Simulation summary

## tetragonal LuPO₄ (#125)
r2SCAN meta-GGA results
C44: 126.2 GPa
Voigt-Reuss-Hill Poisson ratio ν_VRH: 0.273
aggregate compressional wave velocity VP: 6.496 km s⁻¹
S-wave velocity of the polycrystalline material: 3.631 km s⁻¹
Debye temperature from elastic wave velocities: 550.6 K
measured: LuPO4 (I41/amd): Poisson's ratio 0.31 (Hill average of elastic constants measured by Brillouin scattering), longitudinal speed of sound 6.396 km/s (single crystal, Hill average of earlier measured single-crystal elastic constants), transverse speed of sound 3.35 km/s (as a Hill average, from the elastic constants), Debye temperature 495.1 K (single crystal, from elastic constants)

## Ba4Sr8MgIn3 (I4mm)
HISS+SOC results
remark: doubtful: it includes the strain energy of another functional's geometry
mixing enthalpy with respect to P4mm BaSr₂Mg and P4mm BaSr₂In: -5.573 meV/atom

## orthorhombic Pb₂O₃ (#62), (001) surface plane, t_film = 8.8 Å
DFT (PBEsol) results
E_vac − E_CBM: 4.38 eV

## VSn₂, film with its surfaces parallel to the (0001) planes, thickness ~7 Å, Ge replacing the outermost Sn atoms
HSE12s results
remark: doubtful: the run may have ended in a false, metastable or unconverged electronic or spin state
magnetization M: 0.82 μB/atom